{"formula": "In4PSb3", "sg": "R3m, no. 160", "case": "biaxial ε∥ = -1.5%, (0001) plane", "xc": "r²SCAN", "εzz (z normal to the (0001) plane) [%]": 0.892}
{"formula": "Pt2Pd2Cd", "sg": "Immm", "xc": "PET-OMat-S (machine-learned potential)", "Γ-point frequency of the computational cell's topmost phonon branch [cm^-1]": 200.5}
{"formula": "S4Sb2Si", "sg": "R-3m, no. 166", "xc": "HSE06", "calculated lowest direct band-gap energy E_dir [eV]": 0.631}
{"formula": "Li2Ga2S3Se", "sg": "R3m", "xc": "rVV10", "E_form [eV atom⁻¹]": -0.59}
{"formula": "AsBSi2", "sg": "I-42d, no. 122", "case": "(001) in-plane biaxial strain of +1.5%, no out-of-plane cell relaxation", "xc": "SOGGA", "wavenumber of the lowest-lying optical phonon at the Brillouin zone centre (negative if imaginary) [cm^-1]": 141.0}
{"formula": "KLaO6Sn2", "sg": "Imm2, no. 44", "xc": "PBEsol", "wavenumber of the lowest-lying optical phonon at the Brillouin zone centre (negative if imaginary) [cm^-1]": -94.64, "average electronic part of the relative permittivity": 4.772, "long-wavelength refractive index n∞ averaged over polarisation directions": 2.184}
{"formula": "LuSbBr6", "sg": "C2", "xc": "MACE-MPA-0+D3(BJ) (machine-learned potential)", "V/N [A^3/atom]": 33.2}
{"formula": "GaSb-I", "xc": "DD-PBE0", "calculated bandgap energy [eV]": 0.34, "measured": "band gap = 0.81 eV (zincblende, 4 K)"}
{"formula": "Ir4PdAuZn6", "sg": "I4/mmm", "case": "+1% uniaxial strain along [001]", "xc": "r²SCAN", "a-axis lattice constant [angstrom]": 4.292, "lattice parameter c [angstrom]": 18.13, "density ρ [g/cc]": 14.56, "mean NN distance [angstrom]": 2.601, "shortest Au nearest-neighbour distance [angstrom]": 2.681, "distance from gold to the furthest atom in its first coordination sphere [angstrom]": 3.035}
{"formula": "Al2AsIn2Sb3", "sg": "P3m1, no. 156", "xc": "vdW-DF3-opt1", "E_form [eV atom⁻¹]": -0.17}
{"formula": "CVW", "sg": "P-3m1, no. 164", "xc": "r²SCAN", "(ρλ)_c [10⁻¹⁶ Ω m²]": 8.918}
{"formula": "Se6TeZn7", "sg": "Imm2, no. 44", "xc": "DD-PBE0", "calculated bandgap energy [eV]": 1.64}
{"formula": "Cl2Cs2F4S", "sg": "I4/m, no. 87", "xc": "mBEEF", "V/N [A^3/atom]": 28.2}
{"formula": "CrNi5", "sg": "Cmmm, no. 65", "case": "in the unit cell of WNi5", "xc": "PBEsol", "mean density of states in a window of roughly ±0.2 eV centred on EF [states/eV per atom]": 1.642, "spin polarization near EF [%]": 27.81, "largest local magnetic moment (spin contribution) [Bohr magnetons]": 1.528}
{"formula": "AsB3PSb", "sg": "Imm2, no. 44", "xc": "PBEsol", "E_form [eV atom⁻¹]": 0.06}
{"formula": "Pd3Rh", "sg": "I4/mmm, no. 139", "xc": "HSE06", "magnetic moment [μB/atom]": 0.71}